Calculated properties

PBEsol+U gives LiLa$_2$FeO$_6$ [R$\bar{3}$, No. 148] (remark: not the ground state) a magnetic moment of 0.3 μB/atom.
r²SCAN predicts that Mn$_2$InC$_2$ [Cmmm, No. 65] (remark: not the ground state) has a magnetic moment of 1.4 μB/atom.
LDA predicts that NiGaP [F$\bar{4}$3m, No. 216] (lattice parameters set to NiAlP values) has a magnetic moment of 0.0 μB/atom.
WC gives KRhF6 [R-3] (at 20 GPa) a magnetic moment of 0.2 μB/atom.
HSE06 predicts that MoNi4 [R-3m] (remark: doubtful: the cell isn't fully relaxed) has a magnetic moment of 0.7 μB/atom.
OFR2 predicts that FeC$_2$N$_2$S$_2$ [C2/m, No. 12] (remark: not the ground state) has a magnetic moment of 0.6 μB/atom.
AM05 predicts that CsCl-type MnRh (biaxial ε$_∥$ = +2.4%, (110) plane) has a magnetic moment of 2.0 μB/atom.
MGGAC predicts that quaternary Heusler CrFeCoGe [F-43m] (remark: doubtful) has a magnetic moment of 0.7 μB/atom. In experiments on it, the saturation moment per atom is 0.75 μB (polycrystal, 5 K, M(H) in a PPMS).
mBEEF gives MnGaSn [I4mm, No. 107] (biaxial ε$_∥$ = +1.5%, (001) plane) a magnetic moment of 0.0 μB/atom.
GGA-PBEsol gives EuBi2O4I [P4/mmm] a magnetic moment of 0.8 μB/atom.
HSE06 predicts that Cu$_2$CoCrO$_4$ [C2/m, No. 12] (ε$_{biax}$ = +2.4% in the (001) plane, all other strains zero) has a magnetic moment of 0.0 μB/atom.
r²SCAN gives Pt2NiGa [P4/mmm] (+4.5% shear strain between [001] and [100]) a magnetic moment of 0.2 μB/atom.
LDA (VWN) gives TaReS$_3$Te [P3m1, No. 156] a magnetic moment of 0.0 μB/atom.
HSE06 gives TiCu3 [Pm-3m] (on the lattice of TiPd3) a magnetic moment of 0.6 μB/atom.
LAK gives L21 MnCo$_2$Si a magnetic moment of 1.2 μB/atom. Experimentally, it has a saturation moment per atom of 1.242 μB (L2_1 Heusler, 5 K, SQUID magnetometry).
GGA-PBEsol predicts that Mn2CoRu3Sn2 [Fmmm] has a magnetic moment of 0.9 μB/atom.
GGA-PBEsol predicts that NaPVO4 [I-4] (on the lattice of NaBVO4) has a magnetic moment of 0.4 μB/atom.
vdW-DF2 gives Sr2Mn2OS2F2 [I4/mmm] a magnetic moment of 0.0 μB/atom.
GGA-PBEsol predicts that TiBiS$_2$ [P$\bar{6}$m2, No. 187] has a magnetic moment of 0.1 μB/atom.
v2-sregTM predicts that Ba$_2$RuZnO$_6$ [Fm$\bar{3}$m, No. 225] (-2% [111] uniaxial strain) (remark: not the ground state) has a magnetic moment of 0.2 μB/atom.
r²SCAN gives Ta3Fe3Ni3AlGa2 [Imm2] a magnetic moment of 0.5 μB/atom.
r²SCAN gives TiCoAuGa [I$\bar{4}$m2, No. 119] (under 4 GPa) a magnetic moment of 0.3 μB/atom.
HSE06 predicts that EuMgZnAl [F$\bar{4}$3m, No. 216] (under 1.5 GPa) has a magnetic moment of 1.8 μB/atom.
OFR2 predicts that Sc$_6$CoO$_{12}$ [R$\bar{3}$, No. 148] has a magnetic moment of 0.2 μB/atom.
SCAN gives Ti$_4$N [Pm$\bar{3}$m, No. 221] (lattice parameters set to Zr$_4$N values) a magnetic moment of 0.2 μB/atom.
HISS gives CoV$_2$S$_6$ [C2/m, No. 12] (lattice parameters set to MnV$_2$S$_6$ values) a magnetic moment of 0.2 μB/atom.
GGA-PBEsol predicts that MnPt$_5$Fe$_2$ [I4/mmm, No. 139] (remark: not the ground state) has a magnetic moment of 1.4 μB/atom.
HSE06 predicts that WRuCoNi [Pmmm, No. 47] (ε$_{biax}$ = +3% in the (001) plane, all other strains zero) has a magnetic moment of 0.5 μB/atom.
r²SCAN predicts that Mn2FeGa [P4/mmm] (remark: doubtful: it relaxed to a cell whose proportions differ from the given one's by over 8%) has a magnetic moment of 2.3 μB/atom. In experiments on Mn2FeGa (tetragonal Heusler (D0_22-type), I4/mmm), the saturation moment per atom is 0.1775 μB (5 K, magnetometry).
r²SCAN predicts that Sr$_2$LaRu$_3$O$_9$ [P$\bar{3}$m1, No. 164] has a magnetic moment of 0.3 μB/atom.
HLE17 gives MnFe2Al3 [P4/mmm] (at 4 GPa) a magnetic moment of 1.1 μB/atom.
r²SCAN predicts that Ba2LaRuO6 [P-1] (+1% biaxial strain in the (100) plane) (remark: not the ground state) has a magnetic moment of 0.3 μB/atom.